Computed values

La2PtAs2 (space group P6_3/mmc) by r²SCAN → enthalpy of formation -1.63 eV atom⁻¹
Ag12In3Bi (space group Im-3m), -3.6% uniaxial strain along [001], other dimensions held by BLYP (remark: doubtful: the k-mesh, or the interpolation on it, may be too coarse) → electronic DOS in a window of about ±0.4 eV centered on the Fermi energy 0.297 states/eV per atom
K4Au2PBi (space group Amm2), uniaxial strain ∥ [100]: +2% by HSE → effective mass of electrons 0.40 m_0
Fe6AlGe (space group P-6m2), spin-paired calculation by r²SCAN → mean atomic volume 11.0 Å³ per atom
D019 Fe3Ge (space group P6_3/mmc), uniaxial strain ∥ [0001]: -1.2% by LDA → net spin moment 1.44 μ_B/atom [experiment: unstrained Fe3Ge (Ni3Sn type (D019), P63/mmc): saturation moment per atom = 1.65 μB (extrapolated to 0 K)]
P2Se3 (space group P-3m1) by vdW-DF3-opt2 → mean atomic volume 21.3 Å³ per atom
Sn3CuAu2 (space group R-3c) by HSE → theoretical band gap Eg 0.00 eV
Hf3Te (space group I-4) by GGA-PBEsol → bulk modulus B 124 GPa
Cr4NiGaS8 (space group F-43m) by r²SCAN (remark: doubtful: the run may have ended in a false, metastable or unconverged electronic or spin state) → lowest ω_opt(Γ) (< 0 if imaginary) -264.5 cm-1
Ti2Ta2AgCu5 (space group P4mm) by r2SCAN+rVV10 → net spin moment 0.09 μ_B/atom
CoNi5In2 (space group I4/mmm) by WC → electronic DOS in a window of about ±0.2 eV centered on the Fermi energy 1.086 states/eV per atom, electron spin polarization in an energy window around EF -68.29 %, maximum atom-resolved spin moment 1.382 Bohr magnetons
MgAg2TeSe4 (space group Imma) by HSE → electronic DOS in a window of about ±0.4 eV centered on the Fermi energy 0.135 states/eV per atom
Sr2ZrO2S2 (space group I4/mmm) by GGA-PBEsol → directionally averaged hole effective mass (harmonic mean) 0.484 m_0, modulus of rigidity (Hill average) 55.66 GPa, Young's modulus E in the Hill approximation 138.4 GPa, elastic stiffness c11 221.4 GPa, elastic stiffness c12 76.54 GPa
PbMoF6 (space group R-3) by r²SCAN (remark: doubtful: two programs disagree under PBEsol) → mass per unit volume 5.213 g/cc, unit cell dimension a 5.424 Å, lattice parameter c 15.65 Å
Zn2Sn2SiO8 (space group C2/m), on the lattice of Cd2Sn2SiO8 by r²SCAN → theoretical smallest direct gap 2.110 eV
YScGe2O7 (space group C2) by LDA → directionally averaged hole effective mass (harmonic mean) 1.879 m_0
ordered SnS1.5Te0.5 (space group P3m1), uniaxial strain ∥ [1-100]: -3% by PBEsol+D3(BJ) → electronic DOS in a window of about ±0.2 eV centered on the Fermi energy 0.288 states/eV per atom
BeAg2GeS4 (space group I-4) by SOGGA → effective mass of electrons 0.20 m_0
C6H14As4O4Te2 (space group P-1) by LDA → effective mass of electrons 1.15 m_0
CaMgSi2P4 (space group I-4) by DD-RSH-CAM → theoretical smallest direct gap 1.993 eV
Y2STeH2 (space group P-3m1) by WC → directionally averaged hole effective mass (harmonic mean) 0.362 m_0
A15 Nb3Sn, uniaxial strain ∥ [001]: +2.4% by HISS → mean atomic volume 18.4 Å³ per atom [experiment: unstrained Nb3Sn (Pm-3n): volume = 18.49 Å³/atom (diffraction)]
Mg2HfPb (space group P4/mmm), sheared by +2.25% between the [100] and [001] axes by HSE → theoretical band gap Eg 0.00 eV
MgPb3Sn2Se6 (space group P3m1), -2% uniaxial strain along [11-20] by r²SCAN → average transverse strain 0.620 %